Computed values

PBEsol run on La₂SeSF₂ [P4mm], periodic 1/1 multilayer finished: hole conductivity effective mass (directional harmonic mean) = 0.518 m_0
TPSS run on Z phase (NbCrN) finished: N(E) within ~0.4 eV of E_F = 0.383 states/eV per atom
PBEsol run on Ca₂Eu₂As₂O [Cmm2], periodic 2/2 multilayer finished: density = 5.609 g/cm3, mean NN distance = 2.586 Å, lattice constant a = 6.464 Å, b-axis lattice constant = 15.49 Å, c lattice constant = 6.502 Å, mean nearest-neighbor distance d_NN(Eu) = 2.504 Å
r2SCAN run on V₅Pt [Cmmm] finished: volume per atom = 13 A^3/atom
HSE06 run on GaVO₄ [P2/c] finished: volume per atom = 10 A^3/atom
PET-OMAD-S (machine-learned potential) run on Sc3Bi2Te [P-3m1] finished: enthalpy of formation = -0.9 eV/atom
r2SCAN run on RuNiAu₂ [P4mm] (remark: doubtful: the cells may be in different spin or electronic states, so their differences needn't come from the stated change) finished: N(E) within ~0.4 eV of E_F = 0.999 states/eV per atom
HSE06 run on SrC₂ [C2/m] finished: computed electronic band gap = 3.7 eV
PET-OMat-S (machine-learned potential) run on IrRhSi₂ [Pmn2₁], periodic 2/2 multilayer finished: polycrystalline shear modulus in the Voigt-Reuss-Hill approximation = 93.92 GPa, E_Hill = 243.8 GPa, Hill-averaged Poisson ratio = 0.298, polycrystalline longitudinal sound velocity = 5.644 km s⁻¹, polycrystalline shear wave velocity = 3.028 km s⁻¹, θ_D^el = 415.4 K
PBEsol run on TiWSi2O8 [Pmm2], 2 + 2 superlattice finished: volume per atom = 9 A^3/atom
r2SCAN run on α-NbPd₃ finished: volume per atom = 15 A^3/atom; vs measured: volume = 14.90 Å³/atom (diffraction)
r2SCAN run on Cr₃Mo₃Si₂ [R32], periodic 1/1 multilayer finished: density = 7.981 g/cm3, mean NN distance = 2.408 Å, lattice constant a = 6.653 Å, c lattice constant = 8.143 Å, average nearest-neighbor distance around Cr (CN = 14) = 2.729 Å, average nearest-neighbor distance around Mo (CN = 14) = 2.738 Å
HSE06 run on CdZn2SeTe2 [C222] finished: computed electronic band gap = 0.7 eV
AM05 run on CaBiSbO₄ [Cm], periodic 1/1 multilayer finished: computed electronic band gap = 1.9 eV
r2SCAN run on Co₂Cu₃Pd₃ [Pmmm], periodic 1/1 multilayer finished: average nearest-neighbor distance around Pd (CN = 12) = 2.653 Å
PBEsol+DMFT run on TaCr₂ [Fd3̄m] finished: largest long-lived d-shell local moment in the paramagnetic state = 0.208 μ_B, largest instantaneous d-shell magnetic moment = 1.969 μ_B, mass enhancement m*/m = 1.214
r2SCAN run on InAlNAs [P3m1] finished: volume per atom = 19 A^3/atom
HSE06 run on ScAlTe₂ [P6̄m2], periodic 2/2 multilayer finished: N(E) within ~0.4 eV of E_F = 0.255 states/eV per atom, largest normal-mode wavenumber at the simulation cell's Brillouin-zone center = 281.3 cm^-1
MACE-MPA-0 (machine-learned potential) run on LiHg₂InSe₂S₂ [C2], periodic 1/1 multilayer finished: volume per atom = 27 A^3/atom
PBEsol+DMFT run on Co₂PtNi₃ [Amm2] finished: computed electronic band gap = 0.0 eV
r2SCAN run on W₄B₃C₃ [Amm2], periodic 1/1 multilayer finished: mean NN distance = 1.956 Å, lattice constant a = 2.899 Å, b-axis lattice constant = 2.994 Å, average nearest-neighbor distance around B (CN = 2) = 1.807 Å
r2SCAN run on BaSrHgSn [P4/mmm], periodic 1/1 multilayer finished: N(E) within ~0.4 eV of E_F = 0.506 states/eV per atom
r2SCAN run on KRbTiCl₅ [Pmmm], periodic 1/1 multilayer finished: volume per atom = 30 A^3/atom
r2SCAN run on AuAlZn [P4/nmm], periodic 1/1 multilayer finished: density = 8.835 g/cm3, mean NN distance = 2.592 Å, lattice constant a = 4.310 Å, c lattice constant = 5.855 Å, average nearest-neighbor distance around Al (CN = 4) = 2.563 Å, average nearest-neighbor distance around Zn (CN = 4) = 2.648 Å